{"formula": "rhombohedral Ga5N4P", "sg": "R3m, no. 160", "case": "neutral Ga vacancy defect (site 2 of 5), vs. pure elements, 30 atoms/cell", "xc": "PET-MAD-S 1.6 (machine-learned potential)", "E_form [eV]": 6.91}
{"formula": "tetragonal scandium iron arsenide (ScFe4As2)", "sg": "P42/mnm, no. 136", "xc": "CHGNet 0.3.0 (machine-learned potential)", "average volume per atom [Å³/atom]": 13.8}
{"formula": "cubic Ga4PBi3", "sg": "P-43m, no. 215", "xc": "PBEsol+D3(BJ)", "electronic DOS in a window of about ±0.4 eV centered on the Fermi energy [states/eV per atom]": 0.098}
{"formula": "B1 chromium nitride (001)", "case": "6.1 Å thin film", "xc": "HSE03", "remark": "not the ground state", "calculated energy band gap [eV]": 0.00}
{"formula": "tetragonal intermetallic HfZr2Ga2 (100)", "sg": "P4/mbm, no. 127", "case": "10.8 Å thin film", "xc": "PBEsol", "work function Φ [eV]": 3.77}
{"formula": "tetragonal strontium copper germanide (SrCuGe)", "sg": "I41md, no. 109", "case": "(110) slab, 12.1 Å thin film", "xc": "r²SCAN+D3(BJ)-ATM", "electronic DOS in a window of about ±0.2 eV centered on the Fermi energy [states/eV per atom]": 0.584}
{"formula": "monoclinic Co3Se4O10Cl2", "sg": "C2/m, no. 12", "case": "neutral H in an interstitial position, supercell of 38 atoms", "xc": "r2SCAN", "greatest distance moved by any host atom [Å]": 0.497}
{"formula": "monoclinic Bi2Sb3GaTe9", "sg": "Cm, no. 8", "xc": "rVV10", "electronic DOS in a window of about ±0.4 eV centered on the Fermi energy [states/eV per atom]": 0.287}
{"formula": "alpha-silicon nitride", "sg": "P31c, no. 159", "case": "Zn substituting for Si (site 1 of 2), substituted fraction x = 1/12", "xc": "PBEsol", "substitution energy [eV]": 6.45}
{"formula": "Ta3VN4", "sg": "P-6m2", "xc": "r2SCAN", "length of lattice vector a [Å]": 2.899, "lattice constant c [Å]": 11.28, "mass density [g/cm^3]": 13.14, "⟨d_NN⟩ [Å]": 2.177, "shortest interatomic distance [Å]": 2.124}
{"formula": "tetradymite-type Sb2SeTe2", "sg": "R-3m", "case": "Ti substituting for Sb, 1 in 14", "xc": "rVV10", "remark": "doubtful", "substitution energy [eV]": -1.35}
{"formula": "monoclinic KMnCl3 (potassium manganese chloride)", "sg": "P21/m, no. 11", "case": "(010) slab, 7.8 Å thin film", "xc": "HSE06", "remark": "not the ground state", "E_vac − E_VBM [eV]": 7.15}
{"formula": "Pd5Zn2Al", "sg": "I4/mmm", "xc": "BEEF-vdW", "electronic DOS in a window of about ±0.2 eV centered on the Fermi energy [states/eV per atom]": 0.285}
{"formula": "L12 TaRh3", "case": "Na substituting for Ta, substituted fraction x = 1/8", "xc": "HSE06", "electronic DOS in a window of about ±0.4 eV centered on the Fermi energy [states/eV per atom]": 0.416}
{"formula": "tetragonal hafnium telluride (HfTe)", "sg": "P4/nmm, no. 129", "case": "two-dimensional crystal, 2 monolayers", "xc": "r²SCAN+D3(BJ)", "calculated energy band gap [eV]": 0.00}
{"formula": "cubic intermetallic HfMoCr4", "sg": "F-43m, no. 216", "case": "neutral Mo vacancy defect, vs. pure elements, 24 atoms/cell", "xc": "BEEF-vdW", "E_form [eV]": 4.26}
{"formula": "In4GaAs4Sb", "sg": "Cm", "xc": "MACE-MPA-0+D3(BJ) (machine-learned potential)", "lowest optical phonon frequency at Γ (imaginary shown as negative) [cm-1]": 40.72}
{"formula": "tetragonal Sr2Ti2AsSbOF2", "sg": "I4mm, no. 107", "xc": "PBEsol", "electronic DOS in a window of about ±0.4 eV centered on the Fermi energy [states/eV per atom]": 0.380}
{"formula": "orthorhombic potassium copper sulfide (KCuS)", "sg": "Pnma, no. 62", "xc": "PET-OMat-S (machine-learned potential)", "average volume per atom [Å³/atom]": 29.9}
{"formula": "Sn4Ge3Si9", "sg": "Pm", "case": "Al substituting for Sn (next to 2 Si and 2 Sn), 1 in 8", "xc": "r2SCAN", "substitution energy [eV]": 0.05}
{"formula": "monoclinic InGa7PSb7", "sg": "Cm, no. 8", "case": "neutral Sb vacancy defect (site 1 of 7), vs. pure elements, 32 atoms/cell", "xc": "MACE-MPA-0 (machine-learned potential)", "E_form [eV]": 2.00}
{"formula": "Y3ScRu6Ni2", "sg": "R3m", "xc": "r2SCAN", "mass density [g/cm^3]": 8.599, "⟨d_NN⟩ [Å]": 2.739, "length of lattice vector a [Å]": 5.187, "lattice constant c [Å]": 25.75, "mean separation ⟨d⟩ between scandium and its 16 closest neighbors [Å]": 3.073, "mean separation ⟨d⟩ between yttrium and its 16 closest neighbors [Å]": 3.094}
{"formula": "tetragonal intermetallic YPtAg2 (100)", "sg": "I4/mmm, no. 139", "case": "8.0 Å thin film", "xc": "r²SCAN+SOC", "work function Φ [eV]": 3.84}
{"formula": "K4InBr5", "sg": "I4/m", "xc": "SCAN+rVV10", "hole effective mass (harmonic mean over directions) [m0]": 0.831}
{"formula": "trigonal InAl3N2As2 (11-20)", "sg": "P3m1, no. 156", "case": "9.1 Å thin film", "xc": "PBEsol", "surface energy per unit area [J/m^2]": 0.35}
{"formula": "tetragonal strontium rhodium cobalt silicide (SrRhCoSi2)", "sg": "I-4m2, no. 119", "case": "(100) slab, 8.0 Å thin film", "xc": "HSE06", "electronic DOS in a window of about ±0.2 eV centered on the Fermi energy [states/eV per atom]": 0.308}
{"formula": "stannite CFTS", "xc": "MACE-MPA-0 (machine-learned potential)", "remark": "not the ground state", "average volume per atom [Å³/atom]": 20.1, "experiment": "volume 19.91 Å³/atom (diffraction)"}
{"formula": "trigonal Zr3S5Te", "sg": "P31m, no. 157", "case": "two-dimensional crystal, 2 monolayers", "xc": "LDA", "CBM depth below vacuum [eV]": 5.41}
{"formula": "hexagonal intermetallic LaRuIn (10-10)", "sg": "P-62m, no. 189", "case": "12.9 Å thin film", "xc": "PBEsol", "calculated energy band gap [eV]": 0.00}
{"formula": "tetragonal intermetallic Mg3Ag12Al", "sg": "P4/mmm, no. 123", "case": "neutral Ag vacancy defect (site 4 of 5), vs. pure elements, 32 atoms/cell", "xc": "HSE06", "remark": "doubtful: it includes the strain energy of another functional's geometry", "E_form [eV]": 0.73}
{"formula": "tetragonal GeSiC (110)", "sg": "I41md, no. 109", "case": "4.7 Å thin film", "xc": "HSE06", "E_vac − E_VBM [eV]": 4.00}
{"formula": "rhombohedral intermetallic Mg4Pt2PdAu (10-10)", "sg": "R-3m, no. 166", "case": "5.2 Å thin film", "xc": "BEEF-vdW", "electronic DOS in a window of about ±0.2 eV centered on the Fermi energy [states/eV per atom]": 0.345}